Simulation summary

[r2SCAN] tetragonal Co1 Ge4 Mn1 (I4/m), neutral V_Mn, Mn-rich: formation energy E_f = 0.4 eV
[r2SCAN] tetragonal Si4 Ti5 (P41212), He_i: binding energy of a single interstitial He atom = -2.69 eV, change in cell volume induced by one extra helium atom = 5.6 Å^3, change in total magnetization of the cell upon insertion of one He atom = 0.00 μB
[r2SCAN] tetragonal Ge1 Sb1 Zr1 (P4/nmm), neutral V_Zr: change in total supercell magnetisation on introducing a vacancy = 0.00 μB
[r2SCAN] monoclinic O10 Tl1 V4 (C2/m): volume = 14 Å³ per atom [experiment: volume = 13.49 Å³/atom (diffraction)]
[r2SCAN] orthorhombic Ga5 Pb1 (Cmmm), (021)-oriented surface (remark: perhaps lowered by a distortion): E_surf = 0.2 J/m^2
[HSE06] LaAsS (Pnma): calculated band gap Eg = 0.0 eV
[r2SCAN+rVV10] monoclinic Cu2 Hf1 Te3 (C2/m): crystallographic density Dx = 7.78 g cm⁻³, formation energy with respect to competing phases = -24 meV per atom, E_coh = 4.29 eV/atom
[r2SCAN] hexagonal Al1 Mg1 Pd1 (P63/mmc): shear modulus G = 42 GPa, elastic modulus (E) = 112 GPa
[HSE06] LuGaN2 (Pna21): net magnetic moment μ = 0.0 μB/atom
[a search for surface states (r2SCAN)] tetragonal Ba1 O6 Sr1 Zr2 (P4/mmm), face: (1 1 0) (remark: the crystal distorts in a learned potential): calculated combined extension of occupied and unoccupied surface states into the gap = 0.14 eV, calculated in-gap extent of occupied surface states above the bulk VBM = 0.14 eV, calculated extension of empty surface states into the gap from the conduction band edge = 0.00 eV
[DD-r2SCANH with spin-orbit coupling] trigonal K2 O8 Rb1 Sc1 V2 (P-3m1): energy by which the lowest direct gap exceeds the band gap with the DD-r2SCANH functional = 0.09 eV
[r2SCAN] Sc16PdCu32Ga15 (Im-3m): crystallographic density Dx = 7.02 g cm⁻³, formation energy with respect to competing phases = 32 meV per atom, E_coh = 4.08 eV/atom, DOS at EF = 0.35 per eV per atom
[r2SCAN] orthorhombic Ge2 Mn1 Zr1 (Pbam), no spin: volume = 15 Å³ per atom
[r2SCAN] rhombohedral Bi2Te3 (R-3m): crystallographic density Dx = 7.29 g cm⁻³, formation energy with respect to competing phases = -64 meV per atom, E_coh = 2.54 eV/atom [experiment: density = 7.815 g/cm³ (tellurobismuthite), cohesive energy = 2.34 eV per atom (heats of formation)]
[r2SCAN] tetragonal K1 La1 Na1 Nb1 O5 (P4/nmm): self-trapped hole level depth = 2.63 eV, hole self-trapping energy = 0.965 eV
[HSE06] orthorhombic B1 N2 Ti4 (Cmcm): calculated band gap Eg = 0.0 eV
[HSE06] triclinic O12 Sc4 Ti3 (P-1): calculated min. direct gap = 4.51 eV
[r2SCAN] triclinic Ag1 Ge2 O48 Si21 (P1): volume = 13 Å³ per atom
[r2SCAN] Cd16OSe15 (I-43m), no spin: calculated band gap Eg = 0.8 eV
[r2SCAN+rVV10] orthorhombic Br3 Pb1 Rb1 (Cmcm): shear modulus G = 8 GPa, elastic modulus (E) = 22 GPa
[r2SCAN+rVV10] orthorhombic Ga2 S4 Sr1 (Cccm): crystallographic density Dx = 3.60 g cm⁻³, formation energy with respect to competing phases = 15 meV per atom, E_coh = 4.26 eV/atom
[r2SCAN+rVV10, against HSE06's band edges] 12R-PbI2 (R-3m), H_i: trap depth of the deepest defect level, relative to the nearest band edge = 1.44 eV, donor level below the CBM = 1.44 eV, EA − EV = 1.50 eV, formation energy of interstitial H⁺ with the Fermi level at the valence band maximum = 0.63 eV
[r2SCAN] CsCl-type TiRe, (110)-oriented surface: E_vac − EF = 4.7 eV
[r2SCAN] Ta2Mn3Si (P63/mmc): lowest E_f (antisite pair) = 0.51 eV